Task: estimate the PBE result for CuCdAuLa [F-43m, no. 216].
Answer: calculated band gap 0.00 eV

Task: estimate the PBE result for ordered Zr$_{0.5}$Ti$_{0.5}$O$_{2}$ [Pmma, no. 51] ((001)-plane biaxial strain: -1.5%).
Answer: calculated band gap 2.17 eV
Experimentally, unstrained Zr0.5Ti0.5O2 (alloy, Pbcn) has a band gap of 3.65 eV (diffuse reflectance at room temperature).

Q: What does revPBE+D3(BJ) give for BiLi$_{6}$CsO$_{6}$ [R-3m, no. 166]?
A: The calculated band gap is 1.59 eV.

Task: estimate the HSE06@PBE result for SiCO$_{4}$ [P2, no. 3] (ε$_{biax}$ = +4.5% in the (001) plane, all other strains zero).
Answer: calculated band gap 7.99 eV

Task: estimate the PBEsol result for ordered Si$_{0.5}$Ge$_{0.3}$Sn$_{0.2}$ [R3m, no. 160] (ε$_{biax}$ = +1.5% in the (0001) plane, all other strains zero).
Answer: calculated band gap 0.00 eV

Task: estimate the mBJ result for PbSc2B2O7 [R32] (+2% uniaxial strain along [0001]).
Answer: calculated band gap 5.61 eV

Q: What does WC give for ordered Ba$_{0.5}$Ca$_{0.5}$TiO$_{3}$ [P4/mmm, no. 123]?
A: The calculated band gap is 1.83 eV.

Task: estimate the WC result for cubic perovskite calcium titanate.
Answer: calculated band gap 1.85 eV
In experiments on CaTiO3 (Pnma), the band gap is 3.4 eV (ceramic, approximate).